Compound; Space group; Case; Method; Remark; Result; measured
SnGe5Se5Te; No. 156; under 1.5 GPa pressure; hybrid DFT (HSE06); -; softest optical mode frequency at q = 0 (negative if unstable) 36.19 cm⁻¹; -
GeNi3Si2; No. 99; -; DFT (PBEsol); -; volume per atom 12.5 Å3/atom; -
AgMnO2; No. 12; -; DFT-LDA; not the ground state; "average DOS within approximately ±0.2 eV of the Fermi level 0.245 states/eV per atom; mean magnitude of the group velocity on the Fermi surface 2.014 10⁵ m/s; spin polarisation in the vicinity of the Fermi level -2.26 %; maximum local spin moment 3.524 Bohr magnetons"; -
NbAu4; I4/m; -0.8% uniaxial strain along [001]; DFT (r2SCAN); -; avg. transverse strain εT 0.335 %; -
ZrAuGe2; No. 129; -; DFT (PBEsol); -; bulk modulus B 130 GPa; -
Zr2HfN; No. 194; -; DFT (PBEsol); -; "C33 260.0 GPa; C44 50.62 GPa; Poisson's ratio (Voigt–Reuss–Hill average) 0.323; polycrystalline longitudinal sound velocity 4.910 km s⁻¹; vt (polycrystal) 2.509 km s⁻¹; Debye temperature from elastic wave velocities 323.2 K"; -
Mg8SeTe7; No. 156; -; hybrid DFT (HSE06); without LO-TO splitting; top zone-centre optical mode 309 cm⁻¹; -
GePb2SiC3Sn; No. 1; -; DFT (PBEsol); -; formation energy 0.84 eV per atom; -
SrCa2SnO; No. 123; -; vdW-DF2; -; volume per atom 25.4 Å3/atom; -
PdAgO2; Pmmm; +2% biaxial strain in the (001) plane; DFT (r2SCAN); -; softest optical mode frequency at q = 0 (negative if unstable) 115.2 cm⁻¹; -
Sc2NbVO7; Cm; -; TPSS; -; maximum local spin moment 1.615 Bohr magnetons; -
Sb2O3; No. 14; -; hybrid DFT (HSE06); -; calculated bandgap energy 3.32 eV; Sb2O3 (senarmontite, Fd-3m): band gap 4.2 eV
Sb2S2Te; No. 160; -; HSE06+D3(BJ); -; average electron effective mass 0.50 m_e; -
Na2Ti2O5; No. 12; -; hybrid DFT (HSE06); -; calculated bandgap energy 4.87 eV; -
Hf2InN; No. 194; under biaxial strain of +2% in the (11-20) plane; hybrid DFT (HSE06); -; softest optical mode frequency at q = 0 (negative if unstable) 47.72 cm⁻¹; -
Sr2TeI2; No. 164; under biaxial strain of +1% in the (0001) plane; vdW-DF-cx; -; "E_strain 0.892 meV/atom; average in-plane stress (tensile positive) 0.354 GPa"; -
MnRh; No. 51; -; optB88-vdW; -; magnetic moment 0.00 μ_B/atom; -
Al3As2Sb; No. 156; under 2 GPa pressure; DFT (r2SCAN); -; volumetric change -2.760 %; -
delafossite CuInO2; -; shear strain of +3.6% between the [11-20] and [1-100] directions; DFT (r2SCAN); -; softest optical mode frequency at q = 0 (negative if unstable) 126.9 cm⁻¹; -
Ti3GeTe8; No. 3; -; MACE-MPA-0 (machine-learned potential); -; formation energy -0.45 eV per atom; -
Cu2O; No. 227; -; DFT (r2SCAN); -; volume per atom 24.5 Å3/atom; Cu2O (Pn-3m): volume 12.97 Å³/atom (diffraction)
CdSnSeTe; No. 166; using the PbSnSeTe cell parameters; AM05+U+SOC; -; average DOS within approximately ±0.2 eV of the Fermi level 0.125 states/eV per atom; -
HfSeH2; No. 160; under biaxial strain of -1.5% in the (0001) plane; rev-vdW-DF2; without LO-TO splitting; top zone-centre optical mode 1487 cm⁻¹; -
K2HfF4BrCl; No. 8; under 6 GPa pressure; DFT (r2SCAN); -; "cell length a 11.54 angstrom; lattice constant b 5.952 angstrom; lattice parameter c 4.623 angstrom; ρ 4.693 g/cm³; avg. NN distance rNN 2.247 angstrom; minimum first-shell coordination distance d_min of K 2.615 angstrom"; -